Calculated properties

Y₂NiN₂ in I4/mmm, No. 139, (001) face, 11.9 Å film | EV93 | electronic DOS in a window of about ±0.2 eV centered on the Fermi energy: 0.406 states/eV per atom
Y3Sc2InN6 in P4mm, neutral Y-on-In antisite, 48-atom cell, from the pure elements | r²SCAN | E_form: -4.14 eV
HfTiV₂O₈ in Cmmm, No. 65 | PBEsol | electronic DOS in a window of about ±0.4 eV centered on the Fermi energy: 0.386 states/eV per atom | spin polarization near E_F: 90.55 % | Voigt–Reuss–Hill shear modulus: 105.4 GPa | Young's modulus (Voigt–Reuss–Hill average): 274.7 GPa | highest spin magnetic moment among all atomic sites: 0.826 μB | polycrystalline Poisson's ratio ν (Hill average): 0.303
barite (BaSO₄) | r²SCAN | cell volume per atom: 14.5 A^3/atom; vs experiment: volume 14.44 Å³/atom (293 K, diffraction)
In₃Te in Pnma, No. 62, (001) face, 16.1 Å film | HSE06 | work function φ: 3.87 eV
In₄P₂AsSb in P3m1, No. 156, (112̄0) face, 6.4 Å film | HISS (remark: doubtful: it includes the strain energy of another functional's geometry) | specific surface energy: 0.56 J/m2
Fe₆GaAl in P4/mmm, No. 123, substitutional germanium impurity at the aluminum site (Ge_Al), 1 in 4 | PBEsol | substitution energy E_sub: 0.10 eV
VRh3 in Pm-3m, Au substituting for Rh, 1 in 24 | r2SCAN+SOC | substitution energy E_sub: 0.73 eV